Simulation summary

Co<sub>4</sub>Sb<sub>3</sub>SnTi<sub>8</sub> (Cm) by PET-OMat-S (machine-learned potential) (remark: without LO-TO splitting) -> ω<sub>max</sub>(Γ) 276 cm^-1
Au<sub>4</sub>Ga<sub>3</sub>La (P4/mmm) by PET-OMAD-S (machine-learned potential) (remark: without LO-TO splitting) -> ω<sub>max</sub>(Γ) 218 cm^-1
La<sub>3</sub>PbTe<sub>4</sub> (Cmmm) by PET-MAD-S 1.6 (machine-learned potential) (remark: without LO-TO splitting) -> ω<sub>max</sub>(Γ) 131 cm^-1
AlGePtY (Cmcm) by SevenNet-l3i5 (machine-learned potential) (remark: doubtful: it relaxed to a cell whose proportions differ from the given one's by over 8%; without LO-TO splitting) -> ω<sub>max</sub>(Γ) 326 cm^-1
C<sub>4</sub>MoTi<sub>2</sub>Zr (C2/m) by PET-OMat-S (machine-learned potential) (remark: without LO-TO splitting) -> ω<sub>max</sub>(Γ) 696 cm^-1
C28H18N2O2 (P21/c), at 6 GPa by r2SCAN+D3(BJ) (remark: without LO-TO splitting) -> ω<sub>max</sub>(Γ) 3509 cm^-1; vs measured: C28H18N2O2 (P21/c) at ambient pressure: highest zone-centre phonon = 3376 cm⁻¹ (powder, infrared absorption in KBr)
AmP (Fm-3m) by HSE06 (remark: doubtful; without LO-TO splitting) -> ω<sub>max</sub>(Γ) 188 cm^-1
AuBi<sub>8</sub>Rh<sub>2</sub>Zn (I4/mmm) by HSE06 (remark: without LO-TO splitting) -> ω<sub>max</sub>(Γ) 129 cm^-1
V2MnIr9 (P4/mmm) by SevenNet-0 (machine-learned potential) (remark: not the ground state; without LO-TO splitting) -> ω<sub>max</sub>(Γ) 240 cm^-1
MnFe4Ni3 (Pmm2) by MEAM (force field) (remark: without LO-TO splitting) -> ω<sub>max</sub>(Γ) 270 cm^-1
Bi3Zn4K (P4/mmm, #123) by PET-OMat-S (machine-learned potential) (remark: without LO-TO splitting) -> ω<sub>max</sub>(Γ) 145 cm^-1
Co<sub>2</sub>Cu<sub>3</sub>Mo<sub>3</sub> (P-62m) by MACE-MPA-0 (machine-learned potential) (remark: without LO-TO splitting) -> ω<sub>max</sub>(Γ) 208 cm^-1